* Pd2CaAs2 (space group I4/mmm): AM05 density of states within about 0.2 eV of the Fermi energy 0.373 states/eV per atom
* InAuRa2O4 (space group P4/mmm), ε_biax = -0.75% in the (110) plane: r²SCAN+D3(BJ) V/N 18.7 Å3/atom
* Ga2NiSe4 (space group P-42m): AM05 V/N 22.7 Å3/atom
* Cu2Sc2Ba3O5S2 (space group I4/mmm): r²SCAN+D3(BJ)-ATM total (electronic + ionic) dielectric constant 21.1
* scandium tantalate (space group P2_1/c): PBEsol lowest ω_opt(Γ) (< 0 if imaginary) 74.88 cm^-1, average high-frequency dielectric constant 5.349, polarization-averaged long-wavelength refractive index 2.313
* NiCoZrSi2 (space group I-4m2): HISS V/N 13.6 Å3/atom
* Ga2SrSiN4 (space group I-42m): mBJ calculated VBM–CBM gap 2.39 eV
* NaLiSn2Br6 (space group R3): PBEsol Debye temperature (elastic) 119.8 K
* Zn2CdCaS4 (space group Amm2), uniaxially strained by +0.75% along [100]: r²SCAN total (electronic + ionic) dielectric constant 8.6
* In4AsSb3 (space group P3m1): PET-OMat-S (machine-learned potential) (remark: without LO-TO splitting) ω_max(Γ) 191 cm^-1
* AlInPd2 (space group P4/mmm): PBEsol lowest ω_opt(Γ) (< 0 if imaginary) 89.19 cm^-1, e-ph resistivity at 300 K (I ∥ ab) 8.730 μΩ-cm, ρc (phonon-limited, 300 K) 9.693 μΩ-cm, electron-phonon coupling parameter 0.389, average distance an electron travels between collisions at 300 K 11.85 nm
* GaLuZnSe2STe (space group P1): PBEsol total (electronic + ionic) dielectric constant 15.1
* B2 YZn (space group Pm-3m), at 1 GPa: PBEsol density of states within about 0.2 eV of the Fermi energy 1.162 states/eV per atom, avg. Fermi velocity vF 2.829 10⁵ m/s, polycrystalline shear modulus in the Voigt-Reuss-Hill approximation 35.24 GPa, E_VRH 90.46 GPa, C11 98.72 GPa, C12 55.07 GPa [experiment: YZn (Pm-3m) at ambient pressure: C11 = 94 GPa, C12 = 46.5 GPa (single crystal, single-crystal measurement)]
* Sn3SiGe4 (space group Cm), external pressure of 1 GPa: r²SCAN maximum distance from Ge to its first-shell neighbors 2.643 angstrom, volume change -1.665 %
* AuHf4GeC2 (space group P-6m2): PET-OMAD-S (machine-learned potential) polycrystalline shear modulus in the Voigt-Reuss-Hill approximation 75.71 GPa, E_VRH 195.4 GPa, C11 254.5 GPa, C12 94.50 GPa, C13 107.5 GPa, C33 271.4 GPa
* Cu2BaAsP (space group I4mm): PET-OMAD-S (machine-learned potential) polycrystalline shear modulus in the Voigt-Reuss-Hill approximation 17.20 GPa, E_VRH 46.79 GPa, C11 137.2 GPa, C12 26.66 GPa, C13 60.45 GPa, C33 50.59 GPa
* SnSbAsO6 (space group P312): HISS compression modulus 126 GPa
* ZrMoZn4 (space group F-43m): revTPSS V/N 14.3 Å3/atom
* ZrHf3O8 (space group C2/m): PET-OMAD-S+D3(BJ) (machine-learned potential) mean κ_lat (T = 300 K) 13.64 W/(m·K), orientation-averaged phonon thermal conductivity at 300 K for isotopically pure material 13.72 W/(m·K)
* Ti2Ta2GeSi (space group P4mm): r²SCAN V/N 15.8 Å3/atom
* SnPd8Ge (space group C2/m): revTPSS (remark: doubtful: it includes the strain energy of another functional's geometry) heat of formation -0.27 eV per atom
* SrNiAgZn (space group R3m): r²SCAN density of states within about 0.2 eV of the Fermi energy 0.460 states/eV per atom, avg. Fermi velocity vF 5.545 10⁵ m/s
* CuAgTa2 (space group P4mm): LAK V/N 17.3 Å3/atom
* Ta2SiB (space group P63/mmc): HSE06 calculated VBM–CBM gap 0.00 eV